According to r2SCANh, rock-salt KCl (space group Fm-3m) has a ΘD of 242 K. Experimentally, it has a Debye temperature of 230 K (sylvite).
At the r2SCANh level, CdI2-type HfTe2 shows a ΘD of 154 K.
At the B3LYP level, YLiF4 (space group I4_1/a, No. 88) shows a ΘD of 439 K.
According to B3LYP, Ru has a ΘD of 559 K. Measurements on Ru (P63/mmc) find a Debye temperature of 580 K (A3).
According to r2SCANh, half-Heusler ZrCoSb (space group F-43m) has a ΘD of 416 K. Measurements on it find a Debye temperature of 392 K (polycrystal, from elastic constants, from speeds of sound).
According to HSEsol, cubic Y2O3 has a ΘD of 501 K. Measurements on it find a Debye temperature of 460 K (approximate).
According to HSE06, Al20V2La (space group Fd-3m, No. 227) has a ΘD of 560 K. Measurements on it find a Debye temperature of 430 K (CeCr2Al20-type cubic, powder, calorimetric, heat capacity).
At the HSE06+D3 level, B1 RbBr shows a ΘD of 142 K. As measured, it has a Debye temperature of 132 K (calorimetric, from specific heat between half and 1.5 times theta).
At the HSE06 level, tetragonal InTlTe2 (space group I4/mcm, No. 140) shows a ΘD of 135 K. In experiments on it, the Debye temperature is 148 K (TlSe type).
At the HSE06+D3 level, PdPb2 (space group I4/mcm) shows a ΘD of 175 K. As measured, it has a Debye temperature of 147 K (single crystal, calorimetric, normal-state low-temperature specific heat).
At the HSEsol level, TaPbSe2 (space group P-6m2, No. 187) shows a ΘD of 191 K. Experiment gives it a Debye temperature of 144 K (single crystal, calorimetric, low-temperature heat capacity).
According to HSEsol, olivine Co2SiO4 has a ΘD of 579 K. Measurements on it find a Debye temperature of 548 K (single crystal, from elastic constants, mean sound speed from measured single-crystal elastic constants).